Calculated properties

Stillinger-Weber (force field) gives ZnHgSTe (space group R3m) (remark: without LO-TO splitting) an ω_max(Γ) of 400 1/cm. EAM (force field) gives AgAl (space group P-6m2) (remark: doubtful: it relaxed to a cell whose proportions differ from the given one's by over 8%; without LO-TO splitting) an ω_max(Γ) of 247 1/cm. GFN1-xTB (tight binding) predicts that SiGe (space group Pm) (-2% uniaxial strain along [001]) (remark: without LO-TO splitting) has an ω_max(Γ) of 438 1/cm. Experimentally, Si0.5Ge0.5 (diamond-type random alloy, Fd-3m) has a highest zone-centre phonon of 490 cm⁻¹ (film, 300 K, Raman scattering). PET-OMAD-S (machine-learned potential) predicts that InGaSb2 (space group P3m1) (at 4.5 GPa) (remark: without LO-TO splitting) has an ω_max(Γ) of 222 1/cm. SevenNet-0 (machine-learned potential) gives GaAs (-0.8% uniaxial strain along [110]) (remark: without LO-TO splitting) an ω_max(Γ) of 218 1/cm. When unstrained GaAs (F-43m) is measured, the highest zone-centre phonon is 268.2 cm⁻¹ (far-infrared ellipsometry). LDA gives α-Sn (space group Fd-3m) (remark: without LO-TO splitting) an ω_max(Γ) of 196 1/cm. Measurements on Sn (diamond cubic (alpha-Sn), Fd-3m) find a highest zone-centre phonon of 198 cm⁻¹ (film, 300 K, Raman spectroscopy). rev-vdW-DF2 predicts that WSeTe (space group P-6m2) (+1% biaxial strain in the (0001) plane) (remark: without LO-TO splitting) has an ω_max(Γ) of 283 1/cm. PBEsol predicts that InSe (space group Pnnm) (on the lattice of InS) (remark: without LO-TO splitting) has an ω_max(Γ) of 245 1/cm. In experiments on unstrained InSe (γ (3R), R3m), the highest zone-centre phonon is 225 cm⁻¹ (single crystal, A1 nonpolar mode, Raman scattering). PET-OMAD-S (machine-learned potential) predicts that Hg2ZnCd3SSe5 (space group P3m1) (remark: without LO-TO splitting) has an ω_max(Γ) of 278 1/cm. PET-OMat-S (machine-learned potential) predicts that Ba2LaAg3O7 (space group Pmmm) (remark: without LO-TO splitting) has an ω_max(Γ) of 616 1/cm. GFN1-xTB (tight binding) predicts that GaAl4PAs4 (space group R3m) (remark: without LO-TO splitting) has an ω_max(Γ) of 419 1/cm. rVV10 gives Ga2TeSe (space group P-6m2) (at 3 GPa) (remark: without LO-TO splitting) an ω_max(Γ) of 292 1/cm.